Calculated properties

compound & symmetry & case & theory & result \\
\hline
TaBeAl & P63/mmc & - & DFT-r2SCAN & formation energy -0.16 eV atom⁻¹ \\
PbLuMn2Te8 & P4mm & pH: 7 & a Pourbaix diagram (r²SCAN+rVV10, with tabulated energies of ions and oxides) & Pourbaix decomposition energy at pH 7 and 1.23 V 3.72 eV atom⁻¹; proportion of atoms other than O and H forming aqueous or gaseous species at 1.23 V and pH 7 62 %; V(O-containing solid products)/V(parent) at pH 7, E = 1.23 V 0.4 \\